Task: estimate the revTPSS result for AuRb4Br2Cl in P2/m.
Answer: computed direct gap Eg,dir 3.570 eV

Task: estimate the HSE06 result for ZnMg2O3 in I4/mmm (at 16 GPa).
Answer: computed direct gap Eg,dir 5.944 eV

Task: estimate the AK13 result for AlInSe2 in C2/c.
Answer: computed direct gap Eg,dir 0.829 eV

Task: estimate the LDA (VWN) result for 2H-tungsten ditelluride (+2.4% biaxial strain in the (0001) plane, other dimensions held).
Answer: computed direct gap Eg,dir 0.765 eV

Q: What does HSE12 give for Al3PBi2 in P3m1 (on the lattice of Al3PSb2)?
A: The computed direct gap Eg,dir is 0.475 eV.

Q: What does DD-r2SCANH give for Nb2TiBaO8 in P-3m1?
A: The computed direct gap Eg,dir is 5.782 eV.

Task: estimate the GW (G0W0@HSE06) result for silica (SiO2) in P6322 (+3.38% shear strain between [11-20] and [1-100]).
Answer: computed direct gap Eg,dir 9.273 eV
Experiment gives unstrained SiO2 (P42/mnm) an optical gap of 8.75 eV (single crystal, 290 K, optical absorption threshold).

Task: estimate the HSE06 result for Cu2BaGeS3Se in P1 (+1% biaxial strain in the (100) plane).
Answer: computed direct gap Eg,dir 1.964 eV

Q: What does evGW@r2SCAN give for SbSO3F in P21/m?
A: The computed direct gap Eg,dir is 6.654 eV.

Q: What does HSE06 give for monoclinic aluminum niobate in C2/m (+2% biaxial strain in the (001) plane)?
A: The computed direct gap Eg,dir is 5.311 eV.

Task: estimate the r2SCAN0 result for Hg3Cd2Te5 in I-4m2.
Answer: computed direct gap Eg,dir 1.066 eV

Task: estimate the r2SCAN0 result for C2INO in P-1.
Answer: computed direct gap Eg,dir 4.480 eV

Task: estimate the PBEsol result for CaBi2SnO6 in R3.
Answer: computed direct gap Eg,dir 3.137 eV

Q: What does vdW-DF-cx give for LiK2I2Br in Immm?
A: The computed direct gap Eg,dir is 4.047 eV.

Task: estimate the EV93 result for AgLaO2 in P63/mmc.
Answer: computed direct gap Eg,dir 3.357 eV

Q: What does HSE06 give for HfSeH2 in R3m (-2.25% biaxial strain in the (0001) plane, other dimensions held)?
A: The computed direct gap Eg,dir is 1.248 eV, the energy difference ΔE with respect to the unstrained lattice is 12.43 meV/atom and the average in-plane stress (σxx + σyy)/2 (tensile > 0) is -7.805 GPa.